First-principles data

- Hf$_3$ZrS$_5$Se$_3$ (Cm): PBE theoretical maximum gap around the Fermi energy 0.605 eV, theoretical HOMO-LUMO energy gap ΔE$_{HL}$ 0.605 eV
- 2H-WS2 (P63/mmc), Sb substituting for S, under +2.4% of biaxial strain in the (0001) plane, 1 in 16: HSE06 theoretical maximum gap around the Fermi energy 0.799 eV, theoretical HOMO-LUMO energy gap ΔE$_{HL}$ 0.000 eV; vs lab value: WS2 (P63/mmc): band gap = 1.3 eV (single crystal, p-type)
- GaAl$_3$N$_4$ (Pm), $\mathrm{Sc_{Al}}$ (site 2 of 3), x_Sc = 16.7%: HSE06 theoretical maximum gap around the Fermi energy 4.747 eV, theoretical HOMO-LUMO energy gap ΔE$_{HL}$ 4.747 eV; vs lab value: Al0.75Ga0.25N (alloy, wurtzite, P63mc): band gap = 5.25 eV (film, 300 K, deep-UV photoluminescence)
- Li2PtH4 (I4/mmm): PBE theoretical maximum gap around the Fermi energy 1.871 eV, theoretical HOMO-LUMO energy gap ΔE$_{HL}$ 1.871 eV
- Sn$_3$S$_4$Se$_2$, $\mathrm{Cl_{S}}$ (site 2 of 4) in a sheet, 1 out of 12: PBE theoretical maximum gap around the Fermi energy 1.019 eV, theoretical HOMO-LUMO energy gap ΔE$_{HL}$ 0.000 eV
- Cd$_2$Zn$_2$S$_3$Se (P3m1): HSE06@PBE theoretical maximum gap around the Fermi energy 2.132 eV, theoretical HOMO-LUMO energy gap ΔE$_{HL}$ 2.132 eV
- cubic perovskite lithium barium fluoride, $\mathrm{Ca_{Ba}}$, 1 out of 8: HSE06@PBE theoretical maximum gap around the Fermi energy 9.044 eV, theoretical HOMO-LUMO energy gap ΔE$_{HL}$ 9.044 eV; vs lab value: undoped LiBaF3 (Pm-3m): band gap = 9.8 eV
- Zn3S2Se (P21), neutral Se-on-S antisite (site 2 of 2), 24-atom cell: HSE06@PBE theoretical maximum gap around the Fermi energy 2.883 eV, theoretical HOMO-LUMO energy gap ΔE$_{HL}$ 2.883 eV
- spinel cadmium gallate, neutral $\mathrm{v_{Cd}}$, 28-atom simulation cell: HSE06 (remark: doubtful) theoretical maximum gap around the Fermi energy 1.343 eV; vs lab value: undoped CdGa2O4 (Fd-3m): band gap = 3.5 eV (powder, diffuse reflectance)
- cadmium dolomite (MgCdC$_2$O$_6$): PBE0@PBE theoretical maximum gap around the Fermi energy 6.407 eV, theoretical HOMO-LUMO energy gap ΔE$_{HL}$ 6.407 eV
- SiC (silicon carbide) (Imm2), $\mathrm{N_{C}}$, doped with 25% nitrogen and biaxially strained by -3% in the (110) plane: GFN1-xTB (tight binding) theoretical maximum gap around the Fermi energy 1.347 eV, theoretical HOMO-LUMO energy gap ΔE$_{HL}$ 0.000 eV; vs lab value: undoped SiC (6H, P63mc): band gap = 2.86 eV (298 K, indirect)
- ordered MoS0.5Se0.5Te (P3m1, trigonal): LDA theoretical maximum gap around the Fermi energy 0.356 eV, theoretical HOMO-LUMO energy gap ΔE$_{HL}$ 0.356 eV